| Compound | Symmetry | System | Method | Remark | Result | observed |
|---|---|---|---|---|---|---|
| orthorhombic Sb2Se3 | Pnma | atomically thin sheet, 1 layer thick | r2SCAN+D4 | - | IP 5.3 eV | Sb2Se3 (orthorhombic, Pbnm setting, Pnma): ionisation energy 5.13 eV ((100) face, XPS valence band edge and secondary electron cut-off) |
| orthorhombic Cs2SnCl3I3 | Fmm2 | - | PET-OMAD-S (machine-learned potential) | - | formation energy -1.3 eV atom⁻¹ | - |
| orthorhombic Ba2SrCaTi4O12 | Imm2 | - | LDA | - | hole effective mass (harmonic mean over directions) 1.153 m_e; highest Γ-point phonon frequency of the simulation cell 834.2 cm-1 | - |
| orthorhombic Ba5Sn3 | Fmmm | As substituting for Sn (8-fold site), substituted fraction x = 1/12 | r²SCAN | doubtful: it includes the strain energy of another functional's geometry | substitution energy -0.8 eV | - |
| 1T-TiSe2 | - | atomically thin sheet, 1 layer thick | WC | - | density of states N(E) averaged over approximately EF ± 0.2 eV 0.309 states/eV per atom | - |
| antiferrodistortive SrTiO3 | - | - | GGA-PBEsol | - | B0 182 GPa | SrTiO3 (cubic perovskite, Pm-3m): bulk modulus 177 GPa (resonant ultrasound spectroscopy) |
| monoclinic ZnSnO3 | C2/m | - | GGA-PBE | - | θD from elastic constants 339.7 K | - |
| hexagonal CdZn2O3 | P63mc | - | GGA-PBEsol | - | cell parameter a 3.324 Å; unit-cell parameter c 16.55 Å | - |
| IrCo | - | (001) film, about 9 Å thick ({311} on the underlying cubic axes), with Pt for the outermost Ir | GGA-PBEsol | - | DOS spin polarization near EF -40.22 %; maximum site-projected spin moment 1.829 Bohr magnetons | - |
| tetragonal InGaAl2Sb4 | P-4m2 | Ge substituting for Sb (next to 2 Al and 2 In), with 3.12% germanium | GGA-PBE | - | cell parameter a 4.453 Å; unit-cell parameter c 12.65 Å; mean distance between the dopant and its 4 nearest neighbours 2.577 Å; per-atom volume change ΔV/V0 -0.702 % | - |
| NaCl-type InAs | - | (001) surface plane, 11.5 Å thin film | GGA-PBE | - | density of states N(E) averaged over approximately EF ± 0.2 eV 0.531 states/eV per atom | - |
| Al4TaNb3Te16 | - | sheet | GGA-PBE | - | workfunction 4.8 eV | - |
| trigonal GaBSb2 | P3m1 | Zn substituting for B (site 1 of 2), substituted fraction x = 1/18 | GGA-PBEsol | - | cell parameter a 3.979 Å; unit-cell parameter c 13.42 Å; mean distance between the dopant and its 4 nearest neighbours 2.563 Å; per-atom volume change ΔV/V0 1.065 % | - |
| orthorhombic LiC | Immm | neutral Li-site vacancy, 32-atom supercell | LDA | - | total spin magnetic moment of the cell 1 Bohr magnetons; maximum site-projected spin moment 0.115 Bohr magnetons | - |
| Al5GaSe6 | - | atomically thin sheet | HSE03 | doubtful | electron affinity χ 3.6 eV | - |
| HfSeTe | P3m1 | sheet, 4 layers | PBE+D3(BJ) | - | mean nearest-neighbor separation 2.736 Å; geometric thickness (center to center of the outermost atoms) 22.54 Å; average layer-to-layer distance 6.386 Å | - |
| cubic NaLiSe | F-43m | (110) surface plane, 4.6 Å thin film | HSE06@PBE | doubtful: the cells may differ in a second way, such as a distortion that only some of them made, so their differences needn't come from the stated change | electron affinity χ 1.8 eV | - |
| L12 Ni3Pt | Pm-3m | - | GGA-PBE | - | theoretical band gap 0.0 eV | - |
| ZnNi3O4 | R-3m | Al substituting for Ni, 1 in 12 | GGA-PBEsol | - | cell parameter a 5.888 Å; unit-cell parameter c 7.193 Å; mean distance between the dopant and its 6 nearest neighbours 1.940 Å; per-atom volume change ΔV/V0 0.298 % | - |
| chlorargyrite (AgCl) | - | (001) surface plane, 10.9 Å thin film | PBE0@PBE | - | electron affinity χ 3.8 eV | AgCl (Fm-3m): electron affinity 3 eV |
| B20 MnSi | - | (001) surface plane, 6.8 Å thin film | GGA-PBE | - | density of states N(E) averaged over approximately EF ± 0.2 eV 0.604 states/eV per atom; DOS spin polarization near EF -30.22 %; maximum site-projected spin moment 2.685 Bohr magnetons | - |
| Zr3Al | Pm-3m | (111) surface, 7.6 Å film | GGA-PBEsol | doubtful: it includes the strain energy of another functional's geometry | E_surf 1.9 J m⁻² | - |
| Hg4ZnSe5 | R3m | - | PET-OMat-S (machine-learned potential) | - | C44 14.20 GPa; Poisson's ratio (Voigt–Reuss–Hill average) 0.336; longitudinal wave velocity of the polycrystalline aggregate 2.991 km s⁻¹; transverse wave speed cT in a polycrystalline solid 1.486 km s⁻¹; θD from elastic constants 161.0 K | - |
| rhombohedral ZrSiC2 | R3m | - | r²SCAN | - | cell parameter a 3.309 Å; unit-cell parameter c 16.90 Å | - |